First-principles data

Hf4Te3Se5 in Pm / r²SCAN / average electron effective mass 0.41 m0
alpha-cobalt in P63/mmc, -2.4% uniaxial strain parallel to [1-100] / MACE-MPA-0 (machine-learned potential) / volume per atom 10.8 A^3/atom [measured: unstrained Co (P63/mmc): volume = 11.08 Å³/atom (diffraction)]
cubic rubidium calcium hydride (RbCaH3) in Pm-3m / GGA-PBEsol / volume per atom 17.9 A^3/atom [measured: volume = 18.80 Å³/atom (diffraction)]
SbGaSeTe2 in R3m / rev-vdW-DF2 / DOS near EF (about ±0.2 eV) 0.178 states/eV per atom
orthorhombic Mg4 Sn3 in Immm / GGA-PBEsol (remark: without LO-TO splitting) / highest optical phonon frequency at Γ 231 cm⁻¹
monoclinic Br3 H1 in P21/m / rev-vdW-DF2 / formation enthalpy -0.29 eV per atom
trigonal ordered SnTe0.25S1.75 in P3m1, biaxially strained by +3% in the (0001) plane / MACE-MPA-0+D3(BJ) (machine-learned potential) / volume per atom 24.3 A^3/atom
rhombohedral Ag1 I1 Ni2 O6 in R3, biaxially strained by +1% in the (0001) plane / PET-OMat-S (machine-learned potential) (remark: not the ground state) / volume per atom 12.1 A^3/atom
hexagonal C3 In3 Sc1 in P63/mmc / r²SCAN / volume per atom 15.5 A^3/atom
hexagonal B2 Co3 Sm1 in P6/mmm, -3.6% uniaxial strain parallel to [0001] / GGA-PBEsol / DOS near EF (about ±0.2 eV) 1.844 states/eV per atom / spin polarization near EF 67.46 % / maximum local spin moment 5.297 μ_B / strain energy 4.086 meV per atom / uniaxial tensile stress (negative in compression) -1.921 GPa
Mn3Fe2Co2 in R3m / GGA-PBEsol / volume per atom 10.1 A^3/atom
monoclinic Au1 Pd3 Zn1 in C2/c / PET-OMat-S (machine-learned potential) (remark: without LO-TO splitting) / highest optical phonon frequency at Γ 197 cm⁻¹
Sr2Mg2SiGe in Pmc21, on the lattice of Ba2Mg2SiGe / r²SCAN / optical transition energy (median) 2.281 eV
monoclinic Ge1 O5 Pb1 Ti1 in C2/c, at 16 GPa / r²SCAN (remark: doubtful: two programs disagree under PBEsol) / shortest O–neighbor distance in the first coordination shell 1.737 Å
HfIrSn in F-43m / r²SCAN / formation enthalpy -0.82 eV per atom
tetragonal Ir1 Ni5 in P4/mmm / MACE-MPA-0 (machine-learned potential) / volume per atom 11.6 A^3/atom